MoWSe6 (space group P4mm); DFT (PBE) (remark: without LO-TO splitting); highest optical phonon frequency at Γ: 354 cm⁻¹
MgSc2C2 (space group P-6m2); DFT (PBE) (remark: without LO-TO splitting); highest optical phonon frequency at Γ: 578 cm⁻¹
rock-salt TiC (space group Fm-3m), +2% uniaxial strain along [001]; MEAM (force field) (remark: without LO-TO splitting); highest optical phonon frequency at Γ: 713 cm⁻¹
Si5C3 (space group P-43m), -1.5% biaxial strain in the (001) plane; PET-OMat-S (machine-learned potential) (remark: without LO-TO splitting); highest optical phonon frequency at Γ: 697 cm⁻¹
W4Se7Te (space group Cm); GFN1-xTB (tight binding) (remark: without LO-TO splitting); highest optical phonon frequency at Γ: 308 cm⁻¹
KNbSe2 (space group P63/mmc), under biaxial strain of -2% in the (0001) plane; PET-OMAD-S (machine-learned potential) (remark: without LO-TO splitting); highest optical phonon frequency at Γ: 308 cm⁻¹
MoSe2, two-dimensional crystal; DFT (PBEsol) (remark: without LO-TO splitting); highest optical phonon frequency at Γ: 355 cm⁻¹
TiV2NbO8 (space group Cmm2); PET-OMat-S (machine-learned potential) (remark: without LO-TO splitting); highest optical phonon frequency at Γ: 842 cm⁻¹
α-SnO; PBE+D3(BJ) (remark: without LO-TO splitting); highest optical phonon frequency at Γ: 450 cm⁻¹
ScCuTe2 (space group P3m1), ε_[11-20] = +1%, uniaxial; PET-OMat-S+D3(BJ) (machine-learned potential) (remark: without LO-TO splitting); highest optical phonon frequency at Γ: 234 cm⁻¹
cubic perovskite BaZrO3, pressure: 4.5 GPa; DFT (PBE) (remark: without LO-TO splitting); highest optical phonon frequency at Γ: 511 cm⁻¹ [experimental value: BaZrO3 (cubic perovskite, Pm-3m) at ambient pressure: highest zone-centre phonon 520 cm⁻¹ (ceramic, IR spectroscopy)]
MoMnB8 (space group P2/m); PET-OMat-S (machine-learned potential) (remark: without LO-TO splitting); highest optical phonon frequency at Γ: 943 cm⁻¹